Computed values

Crystal & System & Functional & Theoretical lowest direct bandgap [eV] & experimental value \\
\hline
M'-type O4TaY & -1% biaxial strain parallel to (010) & DFT-PBEsol & 4.434 & unstrained O4TaY (C2/c): band gap 5.0 eV (transmittance) \\